Computed values

Sr2GeS4 (P21) was studied in r²SCAN, where its mean atomic volume equals 27 Å^3/atom. Within PBE, Al₂IrMo (P4/nmm) is found to have a mean atomic volume of 15 Å^3/atom. Within r²SCAN, Fe₄O₃H₃Cl₅ (P1) is found to have a magnetic moment per atom of 0.0 Bohr magnetons per atom. Within PBEsol, NaYbO2 (R-3m) is found to have a f → unoccupied band transition energy within Hubbard-I of 7.0 eV. Within G0W0 from r2SCAN, CsBr3 (Pnma) is found to have a theoretical difference between the direct and fundamental G0W0 band gaps without excitonic effects of 0.12 eV. As measured, Ca3Si4 (P63/m) has a formation enthalpy of -284.2 kJ/mol, or -0.4208 eV/atom (powder, 298 K, Knudsen effusion mass spectrometry and microbalance). Within r²SCAN, Ca₃Si₄ (P-3m1) is found to have a heat of formation of -0.4 eV per atom. K2Ti(BO3)2 (R-3m) was studied in r2SCAN+rVV10, where its modulus of rigidity (G) equals 42 GPa and its Young modulus equals 110 GPa. Rh₅MnSc₂B₂ (P4/mbm) was studied in r²SCAN, where its heat of formation equals -0.9 eV per atom.